- calcite-type AlBO3 [R-3c]: PBEsol volume per atom 7.9 Å3/atom [observed: volume 7.91 Å³/atom (diffraction)]
- zinc-blende ZnS [F-43m]: PBEsol volume per atom 19.1 Å3/atom [observed: volume 19.09 Å³/atom (diffraction)]
- aluminum nitride [Fm$\bar{3}$m, no. 225]: PBEsol volume per atom 8.3 Å3/atom [observed: AlN (P63mc): volume 10.43 Å³/atom (diffraction)]
- hexagonal tantalum diboride: PET-MAD-S 1.6 (machine-learned potential) volume per atom 9.1 Å3/atom [observed: volume 8.98 Å³/atom (diffraction)]
- AgCuIn$_2$ [P$\bar{3}$m1, no. 164]: PBEsol volume per atom 20.1 Å3/atom
- beta-brass (CuZn) [Pm-3m], at 12 GPa: PBEsol volume per atom 11.4 Å3/atom [observed: CuZn (Pm-3m) at ambient pressure: volume 12.77 Å³/atom (diffraction)]
- cubic sodium sulfide, -1% biaxial strain in the (001) plane: LDA volume per atom 21.7 Å3/atom [observed: unstrained Na2S (Fm-3m): volume 23.39 Å³/atom (diffraction)]
- zinc-blende aluminum phosphide [F$\bar{4}$3m, no. 216]: GFN1-xTB (tight binding) volume per atom 21.5 Å3/atom
- lithium zinc phosphide [F$\bar{4}$3m, no. 216]: rSCAN volume per atom 15.4 Å3/atom [observed: volume 16.08 Å³/atom (diffraction)]
- gallium antimonide, -1% uniaxial strain along [001]: LAK volume per atom 30.5 Å3/atom
- orthorhombic ruthenium diboride: MACE-MPA-0 (machine-learned potential) volume per atom 8.9 Å3/atom [observed: volume 8.97 Å³/atom (diffraction)]
- rock-salt rubidium bromide [Fm$\bar{3}$m, no. 225]: PBE volume per atom 43.2 Å3/atom [observed: volume 40.65 Å³/atom (diffraction)]
- VZr$_2$N$_3$ [I4/mmm, no. 139]: LDA (remark: not the ground state; doubtful) volume per atom 10.7 Å3/atom
- wurtzite silicon carbide, at 10 GPa: PET-MAD-S 1.6 (machine-learned potential) volume per atom 9.9 Å3/atom [observed: SiC (P63mc) at ambient pressure: volume 10.34 Å³/atom (diffraction)]
- B2 PdCu [Pm-3m], -2% uniaxial strain along [110]: PBEsol volume per atom 12.9 Å3/atom [observed: unstrained PdCu (Pm-3m): volume 13.34 Å³/atom (diffraction)]
- rock-salt zirconium nitride [Fm$\bar{3}$m, no. 225], at 5 GPa: PBEsol volume per atom 11.6 Å3/atom [observed: ZrN (Fm-3m) at ambient pressure: volume 11.99 Å³/atom (diffraction)]